Simulation summary

| Compound | Symmetry | System | Functional | Result | measured |
|---|---|---|---|---|---|
| monoclinic ScAl3O6 | Cm, No. 8 | (100) biaxial strain, ε = +1.2% | r²SCAN | lattice constant a 12.05 Å; lattice constant b 3.053 Å; lattice constant c 5.824 Å; density 3.539 g/cm³; mean distance to the nearest neighbour 1.816 Å; shortest distance from Al to its first shell of neighbours 1.759 Å | - |
| rock-salt SiC | - | - | GGA-PBE | lattice constant a 4.057 Å; density 3.988 g/cm³; mean distance to the nearest neighbour 2.029 Å; shortest distance from Si to its first shell of neighbours 2.029 Å; longest distance from Si to its first shell of neighbours 2.029 Å | SiC (6H, P63mc): density = 3.21 g/cm³ (calculated from cell, X-ray) |
| trigonal WNb2 | P-3m1, No. 164 | (0001) biaxial strain, ε = -0.5% | GGA-PBE | lattice constant a 4.578 Å; lattice constant c 2.853 Å; density 11.85 g/cm³; mean distance to the nearest neighbour 2.809 Å; shortest distance from Nb to its first shell of neighbours 2.809 Å; longest distance from Nb to its first shell of neighbours 2.853 Å | - |
| orthorhombic Ga5P2Bi3 | Imm2, No. 44 | (100) biaxial strain, ε = -4.5% | GGA-PBE | lattice constant a 4.410 Å; lattice constant b 20.67 Å; lattice constant c 5.755 Å; density 6.570 g/cm³; mean distance to the nearest neighbour 2.482 Å; shortest distance from Bi to its first shell of neighbours 2.666 Å | - |
| β-HGaO2 | Pmn21, No. 31 | - | r²SCAN | lattice constant a 2.958 Å; lattice constant b 4.346 Å; lattice constant c 4.905 Å; density 5.411 g/cm³; mean distance to the nearest neighbour 1.381 Å | HGaO2 (phase not stated): density = 5.23 g/cm³ (orthorhombic) |
| hexagonal NaPt3Al | P6/mmm, No. 191 | - | r²SCAN | lattice constant a 5.463 Å; lattice constant c 6.620 Å; density 12.33 g/cm³; mean distance to the nearest neighbour 2.603 Å | - |
| 2H-CuAlO2 | P63/mmc | -2.4% biaxial strain in the (0001) plane | GGA-PBE | lattice constant a 2.813 Å; lattice constant c 11.48 Å; density 5.173 g/cm³; mean distance to the nearest neighbour 1.887 Å; shortest distance from Al to its first shell of neighbours 1.900 Å; longest distance from Al to its first shell of neighbours 1.900 Å | unstrained CuAlO2 (P63/mmc): a = 2.863, c = 11.314 Å; unstrained CuAlO2 (rhombohedral, R-3m): density = 5.104 g/cm³ (X-ray) |
| cubic KBi2 | Fd-3m, No. 227 | - | r²SCAN | lattice constant a 9.542 Å; density 6.988 g/cm³; mean distance to the nearest neighbour 3.568 Å | a = 9.52 Å (cF24) |
| trigonal NbW2CN2 | P3m1, No. 156 | under an applied pressure of 8 GPa | r²SCAN | lattice constant a 3.053 Å; lattice constant c 18.11 Å; density 11.37 g/cm³; mean distance to the nearest neighbour 1.952 Å; shortest distance from C to its first shell of neighbours 1.944 Å; longest distance from C to its first shell of neighbours 2.037 Å | - |
| tetragonal Ni9HgTl2 | I4mm, No. 107 | - | GGA-PBE | lattice constant a 3.788 Å; lattice constant c 22.36 Å | - |
| monoclinic Zr2TiPdSi4 | Pm, No. 6 | uniaxially strained by +1.5% along [001] | r²SCAN | lattice constant a 5.283 Å; lattice constant b 3.711 Å; lattice constant c 6.696 Å; density 5.711 g/cm³; mean distance to the nearest neighbour 2.567 Å; shortest distance from Si to its first shell of neighbours 2.491 Å | - |
| monoclinic Ga3PAs2 | Cm, No. 8 | uniaxially strained by +1.2% along [001] | GGA-PBE | lattice constant a 14.82 Å; lattice constant b 3.986 Å; lattice constant c 9.659 Å; density 4.723 g/cm³; mean distance to the nearest neighbour 2.433 Å; shortest distance from Ga to its first shell of neighbours 2.396 Å | - |
| hexagonal RbCoP3O9 | P-6c2, No. 188 | - | PBE+U | lattice constant a 6.812 Å; lattice constant c 9.972 Å | - |
| Sb2OS2 | - | atomically thin sheet | r²SCAN | lattice constant a 4.060 Å; lattice constant b 10.23 Å; mean distance to the nearest neighbour 2.274 Å; height between the outermost atoms 3.112 Å; shortest distance from S to its first shell of neighbours 2.417 Å; longest distance from S to its first shell of neighbours 2.723 Å | - |
| hexagonal Sr2Pd5Cd5 | P-6m2, No. 187 | (0001) biaxial strain, ε = +2.4% | GGA-PBE | lattice constant a 5.887 Å; lattice constant c 9.078 Å; density 7.737 g/cm³; mean distance to the nearest neighbour 2.888 Å; shortest distance from Pd to its first shell of neighbours 2.755 Å; longest distance from Pd to its first shell of neighbours 3.059 Å | - |
| rhombohedral Ba2LaSbO6 | R-3, No. 148 | (0001) biaxial strain, ε = +2% | GGA-PBE | lattice constant a 6.309 Å; lattice constant c 14.69 Å; density 6.209 g/cm³; mean distance to the nearest neighbour 2.235 Å; shortest distance from Ba to its first shell of neighbours 2.827 Å; longest distance from Ba to its first shell of neighbours 2.827 Å | - |
| α-Ti | P63/mmc | - | GGA-PBE | lattice constant a 2.938 Å; lattice constant c 4.653 Å; density 4.569 g/cm³; mean distance to the nearest neighbour 2.879 Å; shortest distance from Ti to its first shell of neighbours 2.879 Å; longest distance from Ti to its first shell of neighbours 2.938 Å | a = 2.95, c = 4.68 Å (hcp, 298 K), density = 4.5 g/cm³ (298 K) |
| rhombohedral AsSbSeTe2 | R3m, No. 160 | - | PBE+D3(BJ) | lattice constant a 4.068 Å; lattice constant c 28.77 Å; density 6.413 g/cm³; mean distance to the nearest neighbour 2.885 Å | - |
| tetragonal BaSrTi2O6 | I4mm, No. 107 | (001) biaxial strain, ε = -2.4% | r²SCAN | lattice constant a 5.454 Å; lattice constant c 8.268 Å; density 5.627 g/cm³; mean distance to the nearest neighbour 2.053 Å; shortest distance from O to its first shell of neighbours 1.842 Å; longest distance from O to its first shell of neighbours 2.292 Å | - |
| rhombohedral Si5Ge3Sn2 | R3m, No. 160 | - | r²SCAN | lattice constant a 4.057 Å; lattice constant c 49.76 Å; density 4.184 g/cm³; mean distance to the nearest neighbour 2.436 Å; shortest distance from Si to its first shell of neighbours 2.356 Å; longest distance from Si to its first shell of neighbours 2.587 Å | - |
| CsKMoF6 | F-43m | +2.4% uniaxial strain along [111] | LDA | lattice constant a 8.486 Å; density 4.154 g/cm³; mean distance to the nearest neighbour 2.170 Å; shortest distance from F to its first shell of neighbours 1.943 Å; longest distance from F to its first shell of neighbours 1.944 Å; mean transverse strain -0.782 % | - |
| Mg4S2SeTe | P3m1 | -4.5% biaxial strain in the (0001) plane | GGA-PBE | lattice constant a 4.026 Å; lattice constant c 14.29 Å; density 3.047 g/cm³; mean distance to the nearest neighbour 2.497 Å; shortest distance from Te to its first shell of neighbours 2.685 Å; longest distance from Te to its first shell of neighbours 2.783 Å | - |
| rhombohedral ScAlO3 | R32, No. 155 | - | GGA-PBE | lattice constant a 5.111 Å; lattice constant c 13.71 Å; density 3.852 g/cm³; mean distance to the nearest neighbour 1.972 Å; shortest distance from O to its first shell of neighbours 1.925 Å; longest distance from O to its first shell of neighbours 2.029 Å | ScAlO3 (perovskite, Pnma): density = 4.28 g/cm³ |
| monoclinic TiSi2O6 | C2, No. 5 | - | GGA-PBEsol | lattice constant a 9.401 Å; lattice constant b 4.967 Å; lattice constant c 5.689 Å; density 2.501 g/cm³; mean distance to the nearest neighbour 1.647 Å; β of the conventional cell 91.36 ° | - |